Task: estimate the HSE06 result for bismuth oxysulfide (space group C2/c).
Answer: calculated largest eigenvalue gap in the neighborhood of the Fermi level 2.000 eV and calculated occupied-unoccupied gap 2.000 eV

Task: estimate the DD-r2SCANH result for the point defect Zn_Mg in MgIn2SnAs4 (space group I-42m) (substitution level 1/4).
Answer: calculated largest eigenvalue gap in the neighborhood of the Fermi level 0.845 eV and calculated occupied-unoccupied gap 0.845 eV

Q: What does SCAN give for the point defect V_Se⁰ (4-fold site) in Mg2Al2Se3Te2 (space group P-3m1) (36-site supercell)?
A: The calculated largest eigenvalue gap in the neighborhood of the Fermi level is 1.854 eV and the calculated occupied-unoccupied gap is 1.854 eV.

Q: What does HSE06 give for the point defect Mg_Ga in GaAl5As2Sb4 (space group P3m1) (substitution level 1/4)?
A: The calculated largest eigenvalue gap in the neighborhood of the Fermi level is 0.587 eV and the calculated occupied-unoccupied gap is 0.000 eV.

Q: What does DD-r2SCANH give for the point defect Sb_Si in HP3-silicon disulfide (substitution level 1/8)?
A: The calculated largest eigenvalue gap in the neighborhood of the Fermi level is 1.620 eV and the calculated occupied-unoccupied gap is 0.000 eV.

Q: What does DSH give for Cd6S4SeTe (space group R3)?
A: The calculated largest eigenvalue gap in the neighborhood of the Fermi level is 2.185 eV and the calculated occupied-unoccupied gap is 2.185 eV.

Experimentally, undoped Sr3V2O8 (rhombohedral, R-3m) has an optical gap of 3.85 eV (fundamental absorption boundary, optical absorption).
Task: estimate the r2SCAN+D3(BJ)-ATM result for Al substituting for V in Sr3V2O8 (space group R-3m) (25% Al) (remark: doubtful: the cell's symmetry or starting geometry may have kept it from a lower structure).
Answer: calculated largest eigenvalue gap in the neighborhood of the Fermi level 3.344 eV and calculated occupied-unoccupied gap 0.000 eV

Q: What does DD-r2SCANH+SOC give for the point defect Pb_Se (site 2 of 2) in selenium(IV) oxide (space group Pmc21) (Pb doping level: 25%)?
A: The calculated largest eigenvalue gap in the neighborhood of the Fermi level is 2.701 eV and the calculated occupied-unoccupied gap is 2.701 eV.

Task: estimate the HSE06 result for the point defect Bi_S in Na2HSI (space group P-1) (substitution level 1/6).
Answer: calculated largest eigenvalue gap in the neighborhood of the Fermi level 0.817 eV, calculated occupied-unoccupied gap 0.788 eV and total spin moment per cell 1 μ_B

Experiment gives GeO2 (rutile, P42/mnm) a band gap of 4.68 eV.
Q: What does HSE06 give for cristobalite-type germania (space group P41212)?
A: The calculated largest eigenvalue gap in the neighborhood of the Fermi level is 5.410 eV and the calculated occupied-unoccupied gap is 5.410 eV.

Task: estimate the HSE06 result for a neutral O vacancy (next to 1 Ge and 1 Si) in GeSiO4 (space group P2221) (24-atom cell).
Answer: calculated largest eigenvalue gap in the neighborhood of the Fermi level 6.035 eV and calculated occupied-unoccupied gap 6.035 eV

Task: estimate the HSEsol result for Co substituting for V in beta-Zn2V2O7 (space group C2/m) (16.7% Co) (remark: doubtful).
Answer: calculated largest eigenvalue gap in the neighborhood of the Fermi level 1.097 eV

Task: estimate the PBEsol result for the point defect Y_Sr in BaSrMnO4 (space group I4mm) (substitution level 1/4) (remark: doubtful: the moment doesn't fit the electron count, so bands are partly filled on this k-mesh).
Answer: calculated largest eigenvalue gap in the neighborhood of the Fermi level 0.504 eV and calculated occupied-unoccupied gap 0.000 eV

Task: estimate the AM05 result for a neutral In-on-Lu antisite in Ba2LuInSe5 (space group P21) (36-atom cell).
Answer: calculated largest eigenvalue gap in the neighborhood of the Fermi level 1.151 eV and calculated occupied-unoccupied gap 1.151 eV

Task: estimate the HSE06 result for the point defect V_Se⁰ in K2PdSe2 (space group Immm) (35-site supercell).
Answer: calculated largest eigenvalue gap in the neighborhood of the Fermi level 1.000 eV and calculated occupied-unoccupied gap 1.000 eV

In experiments on undoped As2Se3 (amorphous), the optical gap is 1.8 eV (approximate).
Task: estimate the HSE06 result for the point defect Co_As (3-fold site) in arsenic selenide (space group C2/m) (substitution level 1/12).
Answer: calculated largest eigenvalue gap in the neighborhood of the Fermi level 1.077 eV and calculated occupied-unoccupied gap 1.077 eV

Measurements on Y2O3 (Ia-3) find a band gap of 5.6 eV (approximate).
Task: estimate the DSH result for cubic yttria.
Answer: calculated largest eigenvalue gap in the neighborhood of the Fermi level 7.099 eV and calculated occupied-unoccupied gap 7.099 eV

Q: What does HSE06 give for Al substituting for Cd (site 1 of 5) in Cd5ZnSe6 (space group P1) (1 in 10)?
A: The calculated largest eigenvalue gap in the neighborhood of the Fermi level is 1.458 eV and the calculated occupied-unoccupied gap is 0.000 eV.

Q: What does LDA give for the point defect Sb_S⁰ (next to 1 H) in HSbS2 (space group P-1) (32-site supercell)?
A: The calculated largest eigenvalue gap in the neighborhood of the Fermi level is 0.410 eV and the calculated occupied-unoccupied gap is 0.000 eV.

As measured, undoped SrTiO3 (perovskite, I4/mcm) has a band gap of 3.26 eV (single crystal, 3 K, optical absorption).
Task: estimate the WC result for Ba substituting for Sr in tetragonal SrTiO3 (space group I4/mcm) (1 in 8).
Answer: calculated largest eigenvalue gap in the neighborhood of the Fermi level 1.772 eV and calculated occupied-unoccupied gap 1.772 eV

Q: What does r2SCAN give for the point defect Ge_Si in Hg4SiSe6 (space group Cc) (substitution level 1/4)?
A: The calculated largest eigenvalue gap in the neighborhood of the Fermi level is 0.243 eV and the calculated occupied-unoccupied gap is 0.243 eV.

When undoped AgAlTe2 (I-42d) is measured, the band gap is 2.3 eV.
Task: estimate the r2SCAN result for the point defect B_Al in chalcopyrite silver aluminium telluride (substitution level 1/8).
Answer: calculated largest eigenvalue gap in the neighborhood of the Fermi level 1.565 eV and calculated occupied-unoccupied gap 1.565 eV

Task: estimate the HSE06 result for half-Heusler TiPtGe.
Answer: calculated largest eigenvalue gap in the neighborhood of the Fermi level 1.641 eV and calculated occupied-unoccupied gap 1.641 eV

Task: estimate the r2SCAN0 result for a neutral Ge-on-Si antisite (site 2 of 4) in SnSiGe2 (space group Cm) (32-atom cell).
Answer: calculated largest eigenvalue gap in the neighborhood of the Fermi level 1.313 eV and calculated occupied-unoccupied gap 1.313 eV